Compound	Space group	System	measured	Functional	Result
CdCeCsSe3	No. 63	based on the r²SCAN-rVV10 crystal structure	band gap 2.4 eV (orthorhombic)	CAM-B3LYP	calculated smallest direct band-gap energy Eg,dir 5.71 eV
C15 ZrCr2	Fd-3m	-	-	PBE+D3	net magnetization 0.00 μ_B/atom
beta-GaNi	-	-	volume 12.09 Å³/atom (diffraction)	r2SCAN+D3	cell volume per atom 11.7 Å3/atom
titanium carbosilicide MAX phase	-	-	-	optB88-vdW	elastic stiffness coefficient c33 347 GPa; elastic stiffness coefficient c44 147 GPa; elastic stiffness coefficient c66 136 GPa
In4P6S18	No. 14	based on the r²SCAN-rVV10 crystal structure	-	G0W0 from r2SCAN, plus r2SCAN's shift by spin-orbit coupling	calculated smallest direct band-gap energy Eg,dir 2.96 eV
Sn2ZnNa2S6	No. 43	based on the r²SCAN-rVV10 crystal structure	band gap 2.71 eV (orthorhombic)	an optimally tuned hybrid with spin-orbit coupling	calculated smallest direct band-gap energy Eg,dir 3.59 eV
Hg3Tl2Te4	No. 15	-	optical gap 0.9 eV (at an unstated temperature)	PBE+D3	calculated smallest direct band-gap energy Eg,dir 0.46 eV
burnt lime (CaO)	-	-	static permittivity 11.1 (infrared dielectric response)	BLYP	static dielectric constant ε0 17.2
CuLa3GeSe7	No. 173	-	volume 25.46 Å³/atom (diffraction)	rVV10	cell volume per atom 26.6 Å3/atom
LaTi2Al20	Fd-3m	-	volume 17.52 Å³/atom (298 K, diffraction)	HSE06	cell volume per atom 17.2 Å3/atom
Mo5Ge3	No. 193	-	-	B3LYP	cell volume per atom 15.7 Å3/atom
V4AlS8	No. 216	-	a = 9.688 Å (single crystal, single-crystal X-ray diffraction)	MS2	lattice constant a 9.811 Å
perovskite TiYO3	No. 62	-	a = 5.689, b = 7.609, c = 5.335 Å (293 K, diffraction, on the paper's own axes)	revPBE	lattice constant a 5.731 Å; lattice parameter b 7.739 Å; unit-cell edge length c 5.364 Å
AlH3	R-3c	-	formation enthalpy -0.031 eV/atom (298 K, calorimetry)	BLYP	ΔHf -0.12 eV atom⁻¹
pyrophanite (manganese metatitanate)	-	-	volume 10.89 Å³/atom (diffraction)	rev-vdW-DF2	cell volume per atom 10.7 Å3/atom
lithium calcium aluminium fluoride (LiCAF)	-	-	volume 11.57 Å³/atom (diffraction)	LDA	cell volume per atom 10.9 Å3/atom